DFT results

* B2 NiAl [Pm-3m]: GGA-PBEsol elastic constant C44 127.9 GPa; vs experiment: C44 112.1 GPa (single crystal)
* CdHgSTe [R3m, no. 160]: MACE-MPA-0 (machine-learned potential) elastic constant C44 11.30 GPa, Poisson's ratio (Hill average) 0.344, longitudinal speed of sound in a polycrystal 2.991 km/s, transverse speed of sound in a polycrystal 1.461 km/s, elastic Debye temperature 154.1 K
* Sn$_3$S$_2$Se [P$\bar{3}$m1, no. 164]: DFT-LDA elastic constant C44 54.86 GPa, Poisson's ratio (Hill average) 0.279, longitudinal speed of sound in a polycrystal 4.333 km/s, transverse speed of sound in a polycrystal 2.400 km/s, elastic Debye temperature 274.1 K
* Ga$_2$AlP$_3$ [P3m1, no. 156]: GFN1-xTB (tight binding) elastic constant C44 33.63 GPa, Poisson's ratio (Hill average) 0.270, Vickers hardness (empirical estimate) 5.684 GPa, longitudinal speed of sound in a polycrystal 6.066 km/s, transverse speed of sound in a polycrystal 3.406 km/s, elastic Debye temperature 402.0 K